Within DFT (PBE), a (100) film of ordered Zr0.5Ti0.5O2 (about 10 Å thick, with selenium in place of the outermost oxygen) is found to have an ionization potential of 6.97 eV.
Within PBE+D3(BJ), a (110) film of ordered Cd0.5Zn0.5Te (about 9 Å thick, with selenium in place of the outermost tellurium) is found to have a computed minimum direct energy gap of 1.271 eV.
An As-on-S substitution (next to 3 W) in TaWS2Se2 (P3m1, #156) (1 out of 8) was studied in PET-OMat-S (machine-learned potential) (remark: doubtful: it includes the strain energy of another functional's geometry), where its substitution energy equals 1.53 eV.
LaPd3Pt2 (P6/mmm, #191) was studied in DFT (PBE) (remark: doubtful: it includes the strain energy of another functional's geometry), where its energy relative to the composition-weighted average of LaPd5 and LaPt5 in their P6/mmm forms equals 16.53 meV/atom.
Within LAK, MgLaTl (P-62m, #189) is found to have a density of electronic states g(E) within roughly 0.4 eV on either side of the Fermi level of 0.367 states/eV per atom.
The (11-20) surface of MgCdSSe (P3m1) (8.4 Å film) was studied in SCAN (remark: doubtful: it includes the strain energy of another functional's geometry), where its surface energy σ equals 0.43 J/m².
Within DFT (PBEsol), a neutral P-on-Al antisite (next to 4 As) in Al3InPAs3 (Amm2) (32-atom cell) is found to have a mean outward NN displacement Δr around the defect of 0.048 Å and a max. displacement of host atoms of 0.092 Å.
Within DFT-LDA, the ordered InP0.2As0.8 (100) surface (I-4m2, #119) (film 6.4 angstroms in thickness) is found to have a computed energy gap of 0.44 eV.
Within r2SCAN+D3(BJ)-ATM, the wurtzite InP (11-20) surface (P63mc, #186) (film 8.4 angstroms in thickness) is found to have an ionization potential of 5.61 eV. Measurements on InP (F-43m) find an ionisation energy of 5.85 eV.
Within DFT-LDA, the (100) surface of Hg4ZnTe5 (Imm2) (6.7 Å film) is found to have a surface energy σ of 0.31 J/m².
the SnSi5 (010) surface (Imm2, #44) (5.9 Å film with H-terminated surfaces) was studied in DFT-LDA, where its ionization potential equals 4.47 eV.
Within SevenNet-l3i5+D3(BJ) (machine-learned potential), InBiPCl (R3m, #160) is found to have a G_VRH of 9.39 GPa, an E_VRH of 26.00 GPa, a single-crystal elastic constant C11 of 52.28 GPa, a single-crystal elastic constant C12 of 26.48 GPa, a single-crystal elastic constant C13 of 32.54 GPa and a single-crystal elastic constant C33 of 48.80 GPa.
the TiCo2Al2 (110) surface (I4mm, #107) (film 6.0 angstroms in thickness) was studied in DFT (PBEsol), where its average nearest-neighbour interatomic distance equals 2.407 Å, its separation of the film's two opposite outermost atomic planes equals 4.240 Å and its shortest interatomic distance equals 2.370 Å.
rutile RuO2 was studied in PBE+D2, where its density of electronic states g(E) within roughly 0.2 eV on either side of the Fermi level equals 0.564 states/eV per atom.
Within DFT (PBEsol), ordered Cd0.75Zn0.25Te0.75S0.25 (R3m, #160) is found to have a mean atomic volume of 30.0 Å^3/atom.
Within rev-vdW-DF2, a sheet of 3R-TaS2 (R3m, #160) (1L nanosheet) is found to have a work function Φ of 6.12 eV. When TaS2 (P63/mmc) is measured, the work function is 5.6 eV.